Calculated properties

WTiO4 (space group Pmmm) by PET-OMAD-S (machine-learned potential) -> lowest ω_opt(Γ) (< 0 if imaginary) -76.53 cm⁻¹
ScOCl (space group P4/nmm) by r2SCAN -> low-frequency dielectric constant 53
Pd3Au3Al2 (space group R-3m) by MACE-MPA-0 (machine-learned potential) -> lowest ω_opt(Γ) (< 0 if imaginary) 54.10 cm⁻¹
wurtzite GaN (space group P63mc), -1.5% biaxial strain in the (11-20) plane by PBE -> lowest ω_opt(Γ) (< 0 if imaginary) 134.2 cm⁻¹
MnAg2Sn (space group Fm-3m), on the lattice of MnRh2Sn by PBE -> magnetic moment per atom 1.0 μB per atom
ordered Mg0.25Zn0.75O (space group I-42m), +3% biaxial strain in the (100) plane by PET-OMat-S+D3(BJ) (machine-learned potential) -> energy difference ΔE with respect to the unstrained lattice 6.765 meV/atom, average in-plane normal stress (+ tensile, − compressive) 2.890 GPa
ScB4N5 (space group R3m) by LDA -> computed band gap 1.3 eV
ordered Al2Se1.5Te1.5 (space group P2/m), +0.5% biaxial strain in the (001) plane by PBE+D3(BJ) -> cell volume per atom 24 Å³ per atom
GaBAsP (space group R3m), +1.5% uniaxial strain along [1-100] by r2SCAN+rVV10 -> cell volume per atom 17 Å³ per atom
Ge3C (space group P3m1) by LAK -> cell volume per atom 18 Å³ per atom
BiRuAl2O6 (space group R3) by HSE06 -> magnetic moment per atom 0.1 μB per atom
MgCd2ZnS4 (space group P3m1), +1.5% biaxial strain in the (0001) plane, other dimensions held by PBEsol (remark: without LO-TO splitting) -> highest phonon wavenumber at q = 0 (without LO–TO splitting) 360 cm⁻¹
NiS3 (space group Pmmm) by r2SCAN (remark: doubtful) -> average Fermi velocity 6.547 10⁵ m/s
Pb2CoN2 (space group I4/mmm) by MACE-MPA-0 (machine-learned potential) (remark: not the ground state) -> cell volume per atom 17 Å³ per atom
SnPtS2Se2 (space group Pm), at 8 GPa by PET-OMat-S+D3(BJ) (machine-learned potential) -> cell volume per atom 19 Å³ per atom
ordered WS0.5Se1.5, atomically thin sheet, +1% uniaxial strain in its plane, at right angles to a shortest lattice vector by PBE -> computed band gap 1.5 eV
ZnCdGeO3 (space group P4mm) by rev-vdW-DF2 -> formation energy -1.0 eV per atom
CdI2, atomically thin sheet, +1.6% biaxial strain in its plane by MS2 -> energy difference ΔE with respect to the unstrained lattice 2.746 meV/atom, average in-plane stress (tensile positive) 0.544 N/m
Sr3ZrHf2O9 (space group P4/mmm), -2.25% biaxial strain in the (110) plane by MACE-MPA-0 (machine-learned potential) -> energy difference ΔE with respect to the unstrained lattice 14.95 meV/atom, average in-plane normal stress (+ tensile, − compressive) -7.659 GPa
4H-Ag (space group P63/mmc), +2.4% biaxial strain in the (0001) plane, other dimensions held by EAM (force field) -> energy difference ΔE with respect to the unstrained lattice 13.63 meV/atom, average in-plane normal stress (+ tensile, − compressive) 5.014 GPa
MoSe2, sheet, +2.4% uniaxial strain in its plane, at right angles to a shortest lattice vector, other dimensions held by LDA -> computed band gap 1.5 eV
vacancy-ordered double perovskite Cs2SnI6, -2% uniaxial strain along [001] by PET-OMAD-S (machine-learned potential) -> cell volume per atom 42 Å³ per atom [experiment: unstrained Cs2SnI6 (Fm-3m): volume 43.67 Å³/atom (293 K, diffraction)]
tetragonal HfO2, -1% uniaxial strain along [001] by PET-OMat-S (machine-learned potential) -> lowest ω_opt(Γ) (< 0 if imaginary) 61.80 cm⁻¹
ordered Cd0.5Zn0.5Te (space group P3m1), -0.75% uniaxial strain along [11-20] by bond-order (force field) -> lowest ω_opt(Γ) (< 0 if imaginary) 61.85 cm⁻¹
Bi2FeAlO6 (space group R3), +3% biaxial strain in the (0001) plane by PBEsol0 (remark: not the ground state) -> computed band gap 3.8 eV
Co3NiCu2 (space group Cm), +1% uniaxial strain along [010] by EAM (force field) -> energy difference ΔE with respect to the unstrained lattice 0.593 meV/atom, axial stress under uniaxial loading (tensile positive) 1.641 GPa
ordered Sc0.5In0.5N (space group R-3m) by LDA -> harmonic average of the effective mass of holes over crystal directions 0.408 m_0
InAl2Bi3 (space group P3m1) by PET-OMat-S (machine-learned potential) -> incompressibility 35 GPa
SnC6 (space group P6/mmm) by PET-OMat-S (machine-learned potential) (remark: doubtful: it relaxed to a cell whose proportions differ from the given one's by over 8%) -> formation energy 0.2 eV per atom
ZrTiN (space group Pmn2_1) by MACE-MPA-0 (machine-learned potential) -> cell volume per atom 14 Å³ per atom
TaSiGe2 (space group R3m) by PBEsol -> density 6.520 g/cc, average nearest-neighbor distance 2.429 Å, lattice parameter along the a axis 3.829 Å, c lattice constant 21.32 Å, average distance from the Ta site to its 4 nearest neighbors 2.538 Å
ZrSn3O8 (space group P-4m2), on the lattice of ZrTi3O8 by PBE -> computed direct gap Eg,dir 3.588 eV